Computed values

We ran r2SCAN on Nb2IrAl3 in P63/mmc and found that its bulk modulus is 186 GPa. We ran r2SCAN on AuBaSb(112̄4) in P6₃/mmc, No. 194 and found that its E_vac − E_VBM is 3.50 eV. We ran PBEsol on sulvanite-type VCu₃Se₄ and found that its shear modulus μ is 24 GPa and its Young's modulus E is 59 GPa. We ran RPA, on RPBE's structures on Ga₃CuZr₃(001) in C2/m, No. 12 and found that its CO adsorption energy (RPA) is -1.16 eV. We ran r2SCAN+rVV10 on the (130) surface of Zr3GaO in Cmcm and found that its work function is 3.84 eV. When MoSn₇O₁₆ in P1̄, No. 2 is calculated with r2SCAN, the E_form is -1.77 eV per atom. When Hg₂PbI₆ in C2/m, No. 12 is calculated with r2SCAN+rVV10, the atomic volume is 41.7 Å³/atom. When a neutral O vacancy in ordered W₀.₅Mo₀.₅O₂ in Cmmm, No. 65 is calculated with r2SCAN+U, the vacancy-induced Δμ_tot is 2 Bohr magnetons. We ran r2SCAN on 3R-AlCuO₂(011̄2) and found that its surface energy is 1.09 J/m^2. When Bi3ScO6 in R-3 is calculated with G0W0 with the Bethe-Salpeter equation (from r2SCAN), the lowest G₀W₀-BSE excitation energy at Q = 0 is 3.61 eV and the calculated exciton binding energy included in the optical gap is 0.35 eV. We ran r2SCAN+U+rVV10 on Mo₂Rb₃Cl₉ in P6₃/mmc, No. 194 and found that its net magnetic moment μ is 0.00 μB/atom. When CuHf15O32 in P1 is calculated with PBE0, the E_form is -3.37 eV per atom. When PtNb₂S₇ in C2/m, No. 12 is calculated with r2SCAN+D4, the E_form is -0.85 eV per atom. When (NH4)2NaAlF6 in Fm-3m is calculated with HSE06, the calculated band gap E_g is 9.07 eV. When Ni₂Si in I4/mmm, No. 139 is calculated with r2SCAN, the bulk modulus is 186 GPa. Measurements on Ni2Si (Pbnm, Pnma) find a bulk modulus of 147 GPa (third-order Birch-Murnaghan fit to 75 GPa, X-ray diffraction). When Cu27Se20 in P-4 is calculated with r2SCAN+rVV10, the net magnetic moment μ is 0.00 μB/atom. When Ti₁₂Sn₃O₃₂C in P1, No. 1 (ISPIN = 1) is calculated with r2SCANh, the E_form is -2.90 eV per atom. When HgAg₂SiSe₃S in Cm, No. 8 is calculated with r2SCAN, the E_b (hydrogenic donor) is 11.2 meV, the effective Bohr radius of a hydrogenic donor is 45.6 Å and the ε_static (point-charge screening) is 14.1. We ran r2SCAN+U on FeK₂F₆ in I4/mmm, No. 139 and found that its atomic volume is 15.0 Å³/atom. We ran r2SCAN on HfPt4Zn3 in Pmma and found that its E_form is -0.81 eV per atom. When In₅PdDy in P4/mmm, No. 123 is calculated with r2SCAN, the atomic volume is 23.2 Å³/atom. We ran r2SCAN on a C interstitial defect in NiBaGe in Pnma, No. 62 and found that its ΔV_rel(C_i) is 7.3 Å3 and its change in the cell's net magnetic moment due to a single carbon interstitial is 0.00 Bohr magnetons. We ran HSE06 on ZrCuNaSe₃ in Pnma, No. 62 and found that its calculated direct gap E_g^dir is 1.03 eV and its calculated band gap with SOC is 0.99 eV. As measured, it has an optical gap of 1.0 eV (at an unstated temperature, by diffuse reflectance, on a powder) and a band gap of 1.0 eV (powder, diffuse reflectance). When OsEr₄Br₄ in C2/c, No. 15 is calculated with r2SCAN, the mass per unit volume is 7.79 g cm⁻³ and the energy above the convex hull of competing phases is -68 meV atom⁻¹. We ran r2SCAN+rVV10 on HgAgSe in C2/m, No. 12 and found that its net magnetic moment μ is 0.00 μB/atom. We ran r2SCANh on Ca15CdGe16O48 in Cm and found that its net magnetic moment μ is 0.00 μB/atom. When Ga₄Sr₃O₉ in P1̄, No. 2 is calculated with r2SCAN, the separation between the STH level and the top of the valence band is 2.33 eV and the STH binding energy is 1.07 eV. When SrAu2O4 in I41/a is calculated with HSE06, the calculated band gap E_g is 3.28 eV. We ran r2SCAN+rVV10 on AsSe₂(001) in C2, No. 5 and found that its surface energy is 0.16 J/m^2. We ran r2SCAN on PdAu4 in R-3m and found that its mass per unit volume is 17.48 g cm⁻³, its energy above the convex hull of competing phases is 34 meV atom⁻¹, its cohesive energy is 3.60 eV per atom and its DOS at the Fermi level is 0.34 per eV per atom. When PtNi₄Y(201) in Cmmm, No. 65 is calculated with r2SCAN, the surface energy is 1.99 J/m^2. We ran r2SCAN on Mn₆BP in C2, No. 5 and found that its atomic volume is 11.6 Å³/atom.